IrPd in Pmmm, 3:3 superlattice / GGA-PBEsol / ρ_calc 17.40 g/cc / mean nearest-neighbour distance 2.685 Å / a-axis lattice constant 2.718 Å / b-axis length 3.841 Å / unit-cell parameter c 8.191 Å / average distance between Pd and its 12 nearest neighbours 2.733 Å
Sc₂TaNbO₈ in P1̄, 2:2 superlattice / LDA / ρ_calc 6.110 g/cc / a-axis lattice constant 4.758 Å / b-axis length 5.593 Å / unit-cell parameter c 10.05 Å / average distance between Ta and its 6 nearest neighbours 1.982 Å / average distance between Nb and its 6 nearest neighbours 1.982 Å
cubic SrZrO₃ / GGA-PBE / ρ_calc 5.185 g/cc / mean nearest-neighbour distance 2.259 Å / a-axis lattice constant 4.173 Å / average distance between Sr and its 12 nearest neighbours 2.950 Å; vs measured: density = 5.48 g/cm³ (cubic, theoretical (X-ray) density), a = 4.154 Å (cubic perovskite, high-temperature phase, stable above 1360 K)
Cd₂Zn₂Se₂TeS in P3m1, 2:2 superlattice / GGA-PBEsol / ρ_calc 5.447 g/cc / mean nearest-neighbour distance 2.489 Å / a-axis lattice constant 4.157 Å / unit-cell parameter c 27.43 Å / average distance between Te and its 4 nearest neighbours 2.632 Å / average distance between S and its 4 nearest neighbours 2.483 Å
TiZrN₂ in C2/m / GGA-PBE / ρ_calc 6.333 g/cc / mean nearest-neighbour distance 2.165 Å / a-axis lattice constant 10.40 Å / b-axis length 3.139 Å / unit-cell parameter c 5.451 Å / interaxial angle β in the conventional cell 99.97 °
MgHgTe₂ in P3m1 / GGA-PBEsol / ρ_calc 5.848 g/cc / mean nearest-neighbour distance 2.801 Å / a-axis lattice constant 4.593 Å / unit-cell parameter c 7.462 Å / average distance between Mg and its 4 nearest neighbours 2.792 Å
GaSb / GGA-PBE / ρ_calc 5.300 g/cc / mean nearest-neighbour distance 2.691 Å / a-axis lattice constant 6.214 Å / average distance between Sb and its 4 nearest neighbours 2.691 Å; vs measured: density = 5.619 g/cm³ (single crystal, 293 K), a = 6.096 Å (zincblende, 298 K)
Li₂AgSb in F4̄3m / r²SCAN / ρ_calc 5.586 g/cc / mean nearest-neighbour distance 2.865 Å / a-axis lattice constant 6.615 Å / average distance between Sb and its 8 nearest neighbours 2.865 Å; vs measured: a = 6.583 Å (diffraction)
HfZrCN in P3m1, 2:2 superlattice / GGA-PBEsol / ρ_calc 10.17 g/cc / mean nearest-neighbour distance 2.264 Å / a-axis lattice constant 3.192 Å / unit-cell parameter c 10.94 Å / average distance between Zr and its 6 nearest neighbours 2.314 Å / average distance between Hf and its 6 nearest neighbours 2.277 Å
B1 HfN / GGA-PBEsol / ρ_calc 13.97 g/cc / a-axis lattice constant 4.507 Å / average distance between Hf and its 6 nearest neighbours 2.253 Å; vs measured: density = 13.6 g/cm³ (NaCl type), a = 4.54 Å (rock-salt)
BiScO3 in R3m / GGA-PBEsol / ρ_calc 6.936 g/cc / mean nearest-neighbour distance 2.048 Å / a-axis lattice constant 5.815 Å / unit-cell parameter c 7.405 Å / average distance between Sc and its 6 nearest neighbours 2.109 Å
orthorhombic PdSi / GGA-PBEsol / ρ_calc 7.681 g/cc / mean nearest-neighbour distance 2.434 Å / a-axis lattice constant 5.587 Å / b-axis length 3.419 Å / unit-cell parameter c 6.088 Å / average distance between Pd and its 10 nearest neighbours 2.653 Å; vs measured: density = 7.693 g/cm³ (MnP type, X-ray density), a = 5.65, b = 3.4, c = 6.15 Å (powder, X-ray diffraction, on the paper's own axes)
BaLaAl₄ in P6/mmm / GGA-PBEsol / ρ_calc 4.072 g/cc / mean nearest-neighbour distance 2.962 Å / a-axis lattice constant 4.739 Å / unit-cell parameter c 8.057 Å / average distance between Al and its 3 nearest neighbours 2.736 Å
Hf₂TiCrN₄ in P3̄m1, 1:1 superlattice / GGA-PBE / ρ_calc 9.788 g/cc / mean nearest-neighbour distance 2.194 Å / a-axis lattice constant 3.068 Å / unit-cell parameter c 10.68 Å / average distance between Ti and its 6 nearest neighbours 2.191 Å / average distance between Cr and its 6 nearest neighbours 2.156 Å
hexagonal Y₂O₃ in P3̄m1 / GGA-PBE / ρ_calc 5.451 g/cc / mean nearest-neighbour distance 2.280 Å / a-axis lattice constant 3.670 Å / unit-cell parameter c 5.898 Å / average distance between Y and its 7 nearest neighbours 2.385 Å; vs measured: Y2O3 (bcc, Ia-3): density = 5.03 g/cm³
bcc Cr / GGA-PBEsol / ρ_calc 7.757 g/cc / mean nearest-neighbour distance 2.436 Å / a-axis lattice constant 2.813 Å / average distance between Cr and its 8 nearest neighbours 2.436 Å; vs measured: density = 7.1 g/cm³ (bcc, 293 K), a = 2.884 Å (α cI2)
L12-ordered Fe₃Pt / GGA-PBEsol / ρ_calc 12.18 g/cc / mean nearest-neighbour distance 2.595 Å / a-axis lattice constant 3.670 Å / average distance between Pt and its 8 nearest neighbours 2.595 Å; vs measured: a = 3.727 Å
Nb₆IrAu in Pm3̄, 1:1 superlattice / GGA-PBE / ρ_calc 11.19 g/cc / mean nearest-neighbour distance 2.637 Å / a-axis lattice constant 5.199 Å / average distance between Au and its 12 nearest neighbours 2.918 Å / average distance between Ir and its 12 nearest neighbours 2.895 Å
CuAgPdSn in P21, 2 + 2 superlattice / GGA-PBEsol / ρ_calc 10.36 g/cc / mean nearest-neighbour distance 2.712 Å / a-axis lattice constant 4.860 Å / b-axis length 5.755 Å / unit-cell parameter c 9.089 Å / interaxial angle β in the conventional cell 90.50 °
ZrC in P6₃/mmc / GGA-PBEsol / ρ_calc 6.739 g/cc / mean nearest-neighbour distance 2.336 Å / a-axis lattice constant 3.360 Å / unit-cell parameter c 5.205 Å / average distance between C and its 6 nearest neighbours 2.336 Å; vs measured: ZrC (cubic face-centered, Fm-3m): density = 6.6 g/cm³
Li₄Ag₂BiSb in P4̄m2, 2:2 superlattice / r²SCAN / ρ_calc 6.328 g/cc / mean nearest-neighbour distance 2.886 Å / a-axis lattice constant 4.740 Å / unit-cell parameter c 13.41 Å / average distance between Bi and its 8 nearest neighbours 2.937 Å / average distance between Sb and its 8 nearest neighbours 2.870 Å
TiVCrN₃ in P3̄m1 / GGA-PBEsol / ρ_calc 6.068 g/cc / mean nearest-neighbour distance 2.050 Å / a-axis lattice constant 2.939 Å / unit-cell parameter c 14.11 Å / average distance between V and its 6 nearest neighbours 2.061 Å
TaWCN in P3m1, 3:3 superlattice / LDA / ρ_calc 12.99 g/cc / mean nearest-neighbour distance 1.974 Å / a-axis lattice constant 3.104 Å / unit-cell parameter c 17.96 Å / average distance between N and its 4 nearest neighbours 2.046 Å / average distance between C and its 4 nearest neighbours 2.034 Å
KTlOSe in Pmm2 / GGA-PBEsol / ρ_calc 5.199 g/cc / mean nearest-neighbour distance 2.413 Å / a-axis lattice constant 3.655 Å / b-axis length 4.303 Å / unit-cell parameter c 6.873 Å / average distance between Tl and its 2 nearest neighbours 2.215 Å